CuPt-ordered GaInP<sub>2</sub>, uniaxial [0001] strain of +1.5%, laterally clamped by HSE06@PBE => calculated band gap E<sub>g</sub> 1.36 eV [experiment: unstrained GaInP2 (CuPt-ordered, R3m): band gap 1.8 eV (298 K, approximate, spontaneously ordered sample)]
monoclinic Y2O3 in C2/m by HSE06@PBE => calculated band gap E<sub>g</sub> 5.76 eV [experiment: Y2O3 (cubic, Ia-3): band gap 5.6 eV]
γ-CuI in F-43m, -0.75% (111) biaxial strain by GW (G0W0 from PBEsol) => calculated band gap E<sub>g</sub> 2.16 eV [experiment: unstrained CuI (F-43m): band gap 2.95 eV (298 K)]
AlIn2GaN4 in Cm, +0.75% shear strain between [010] and [100] by PBE0@PBE => calculated band gap E<sub>g</sub> 2.33 eV
MoWSe<sub>4</sub> in P-6m2 by GW (G0W0 from PBE) => calculated band gap E<sub>g</sub> 1.23 eV [experiment: Mo0.5W0.5Se2 (monolayer, P63/mmc): optical gap 1.57 eV (monolayer, 300 K, photoluminescence)]
Nb<sub>3</sub>HfSi<sub>3</sub>Ge in Pm, uniaxial strain ∥ [010]: -0.5% by DFT-PBEsol => calculated band gap E<sub>g</sub> 0.00 eV
CaF<sub>2</sub> in Fm-3m by DFT-HSE06 => calculated band gap E<sub>g</sub> 9.45 eV [experiment: band gap 12.0 eV]
ZnMg<sub>3</sub>S<sub>4</sub> in Pm-3m by HSE06@PBE => calculated band gap E<sub>g</sub> 1.08 eV
RuWO5 in Amm2, +2.25% biaxial strain in the (010) plane, other dimensions held by DFT-r2SCAN => calculated band gap E<sub>g</sub> 0.00 eV
Al<sub>5</sub>Cu<sub>3</sub>Pt<sub>2</sub> in P4/mmm, -1.5% (001) biaxial strain by DFT-r2SCAN => calculated band gap E<sub>g</sub> 0.00 eV
CrMo<sub>7</sub>N<sub>8</sub> in P3m1, +3.6% (0001) biaxial strain by WC => calculated band gap E<sub>g</sub> 0.00 eV
Mo<sub>3</sub>W<sub>2</sub> in C2/m by DFT-r2SCAN => calculated band gap E<sub>g</sub> 0.00 eV